DFT results

[r2SCAN] cubic perovskite BaNbO₃ in Pm3̄m: transverse elastic wave velocity in the polycrystal = 3.811 km s⁻¹, elastic-constant Debye temperature TD = 527.1 K
[LDA] monoclinic ordered Zr₀.₅Ti₀.₅O₂ in Pc, (010) plane strained biaxially by -3.6%: volume per atom = 10.2 Å³ per atom
[PBEsol] tetragonal Ba₂PbSnO₆ (barium lead tin oxide) in P4/mmm, biaxially strained by -2.25% in the (001) plane, cell otherwise fixed: mean NN distance = 2.221 angstrom, minimum first-shell distance around Sn = 2.012 angstrom, largest Sn–ligand distance in the first coordination shell = 2.107 angstrom
[revTPSS] trigonal Mg₄O₈SiSn in P3m1, +1.5% axial strain in the [0001] direction: volume per atom = 11.5 Å³ per atom
[PBEsol] cubic nickel (Ni) in Im3̄m (remark: doubtful: the cell is unstable against strain in DFT): C11 = 158.1 GPa, C12 = 245.7 GPa, C44 = 170.5 GPa
[PBE] delta-titanium(II) hydride: volume per atom = 7.2 Å³ per atom; vs observed: volume = 7.42 Å³/atom (diffraction)
[PBE] ScAlSi2O7 in C2: E_form = -2.97 eV/atom
[HSE06@PBE] orthorhombic NaTa₃O₈ (sodium tantalum oxide) in Pmmn, [010] axis strained by +2.4%, remaining dimensions unchanged: calculated lowest direct band-gap energy E_dir = 5.077 eV
[PBE] VPt3 in Pm-3m, -0.5% biaxial strain in the (111) plane: lattice parameter a = 3.909 angstrom, density ρ = 17.69 g/cm3, mean NN distance = 2.756 angstrom, minimum first-shell distance around Pt = 2.756 angstrom, largest Pt–ligand distance in the first coordination shell = 2.772 angstrom, strain component in the direction normal to (111) = 0.361 %; vs observed: unstrained VPt3 (Pm-3m): a = 3.87 Å (diffraction)
[PBE] NiGa2Se4 in I-42m, +0.5% biaxial strain in the (001) plane: strain component in the direction normal to (001) = -0.502 %
[EAM (force field)] Ni2AuAg in Pmm2 (remark: without LO-TO splitting): highest phonon wavenumber at q = 0 (without LO–TO splitting) = 223 1/cm
[r2SCAN] rhombohedral ordered Ge₀.₁₂₅Si₀.₈₇₅C in R3m, (0001) plane strained biaxially by +1.6%: calculated lowest direct band-gap energy E_dir = 3.175 eV
[PBEsol] trigonal ordered Sn₀.₅Si₀.₅O₂ in P3̄m1: calculated lowest direct band-gap energy E_dir = 1.946 eV
[GLLB-SC] AlPO4 in I-4, -1.5% biaxial strain in the (001) plane: CBM effective mass = 0.60 m₀
[PBEsol] monoclinic Ge₂N₄Si in Pm: volume per atom = 11.7 Å³ per atom
[MACE-MPA-0 (machine-learned potential)] monoclinic Ni₂InSb (nickel indium antimonide) in P2₁: lowest optical phonon frequency at Γ (imaginary shown as negative) = 42.74 1/cm